First-principles data

RaTiO<sub>3</sub> (Amm2)
functional: r2SCANh
calculated E<sub>g</sub> (direct): 4.42 eV
density ρ: 7.71 g/cm3
signed distance to the hull of all other phases (positive above): -15 meV/atom

LuSc<sub>2</sub>Ni<sub>3</sub>Pb<sub>3</sub> (Amm2)
functional: r²SCAN
V/N: 18.9 A^3/atom

NaTaO3 (Fd-3m)
functional: r2SCAN+rVV10
V/N: 14.0 A^3/atom
measured: NaTaO3 (Pnma): volume 11.74 Å³/atom (diffraction)

Fe<sub>2</sub>Sc<sub>2</sub>Mo<sub>2</sub>O<sub>13</sub> (P312)
functional: r²SCAN
remark: the magnetic order is undecided
net spin moment: 0.11 μB per atom

HfO(OH)Cl (P2<sub>1</sub>/m)
functional: HSE
net spin moment: 0.00 μB per atom

SrGeTeO<sub>6</sub> (P312)
functional: r2SCAN+rVV10
incompressibility: 116 GPa

Bi<sub>2</sub>O(SO<sub>4</sub>)<sub>2</sub> (C2)
functional: GGA-PBE
net spin moment: 0.00 μB per atom

Au<sub>3</sub>O<sub>2</sub>(CO<sub>3</sub>) (P-1)
functional: r2SCAN+rVV10
density ρ: 9.04 g/cm3
signed distance to the hull of all other phases (positive above): 65 meV/atom
E<sub>coh</sub>: 4.20 eV/atom

LiMoO<sub>3</sub> (Cc)
functional: r2SCAN+U
remark: the magnetic order is undecided
net spin moment: 0.00 μB per atom

InCl (Pm-3m)
functional: HSEsol
formation energy from the elements: -0.78 eV/atom
measured: InCl (P213): formation enthalpy -44.5 kcal/mol (298 K)

LaCu2Ga (Pmma), no spin
functional: r2SCAN+rVV10
formation energy from the elements: -0.37 eV/atom

alpha-anhydrous magnesium sulfate
functional: r²SCAN
V/N: 11.0 A^3/atom
measured: volume 10.96 Å³/atom (4 K, diffraction)

Ni<sub>9</sub>Bi (I4/mmm), double counting: fixed, kelvin: 600
functional: PBEsol+DMFT at 600 K with a fixed double counting
spectral weight on magnetic ions normalised to the total at the poorer edge of the DMFT energy gap, assigned 0 if there is no gap or a broad band sets it: 0.0 %

alpha-As2Te3 (C2/m)
functional: HSE
calculated band-gap energy: 0.78 eV
measured: band gap 1.0 eV (298 K)

dolomite-type MgCd(CO<sub>3</sub>)<sub>2</sub>
functional: HSE
calculated E<sub>g</sub> (direct): 6.51 eV

CoMnO(AsO4) (C2/c)
functional: r²SCAN
maximum local magnetic moment: 3.25 μB
magnetisation μ<sub>0M</sub>: 0.00 T
energetic preference for ferromagnetism over the lowest-lying alternative ordering: -13 meV per magnetic atom